| Compound | Symmetry | System | Theory | Result | measured |
|---|---|---|---|---|---|
| monoclinic ordered CuGaS<sub>0.5</sub>Te<sub>1.5</sub> | #5 | biaxial ε<sub>∥</sub> = +1%, (001) plane | HSE06 | lattice parameter a 13.08 Å; b-axis lattice constant 5.969 Å; lattice parameter c 5.830 Å; density 5.543 g/cm3; mean NN distance 2.445 Å; minimum first-shell coordination distance d<sub>min</sub> of Ga 2.357 Å | - |
| cubic Cl<sub>6</sub>Rb<sub>2</sub>Se | #225 | - | HSE06 | lattice parameter a 10.22 Å; density 2.881 g/cm3; mean NN distance 2.667 Å | a = 10 Å (K2PtCl6 type (J1_1)), density = 3.07 g/cm³ (cubic I1_1) |
| rhombohedral FrICl2 | R-3m, No. 166 | - | r2SCAN | lattice parameter a 6.451 Å; lattice parameter c 12.52 Å; density 4.648 g/cm3; mean NN distance 2.845 Å; Fr–neighbour distance averaged over the 8 closest atoms 3.740 Å | - |
| monoclinic SiAs | C2/m | - | r²SCAN+D3(BJ) | lattice parameter a 16.15 Å; b-axis lattice constant 3.666 Å; lattice parameter c 9.593 Å; density 3.776 g/cm3; mean NN distance 2.352 Å; β (conventional cell) 106.9 ° | b = 3.668, c = 9.529 Å (X-ray diffraction, on the paper's own axes), density = 3.76 g/cm³ |
| CuAgAl2C2O2Cl8 | P1 | +0.75% uniaxial strain along [010] | r²SCAN+D3(BJ) | lattice parameter a 6.857 Å; b-axis lattice constant 7.028 Å; lattice parameter c 8.528 Å; density 2.471 g/cm3; mean NN distance 1.863 Å; minimum first-shell coordination distance d<sub>min</sub> of O 1.124 Å | - |
| MnGaAl2 | I4/mmm | - | r2SCAN | lattice parameter a 3.794 Å; lattice parameter c 7.968 Å; density 5.173 g/cm3; mean NN distance 2.683 Å | - |
| cubic IrMgRuTi | #216 | biaxial ε<sub>∥</sub> = +2%, (111) plane | r2SCAN | lattice parameter a 6.198 Å; density 10.20 g/cm3; mean NN distance 2.612 Å; minimum first-shell coordination distance d<sub>min</sub> of Ti 2.600 Å; maximum first-shell Ti–neighbour separation r<sub>max</sub> 2.711 Å; lattice strain Δd/d<sub>0</sub> of the (111) planes -1.627 % | - |
| trigonal Al<sub>2</sub>GaN<sub>3</sub> | #164 | under an applied pressure of 2 GPa | r2SCAN | lattice parameter a 2.891 Å; lattice parameter c 7.089 Å; density 5.361 g/cm3; mean NN distance 2.034 Å; minimum first-shell coordination distance d<sub>min</sub> of N 2.022 Å; maximum first-shell N–neighbour separation r<sub>max</sub> 2.083 Å | - |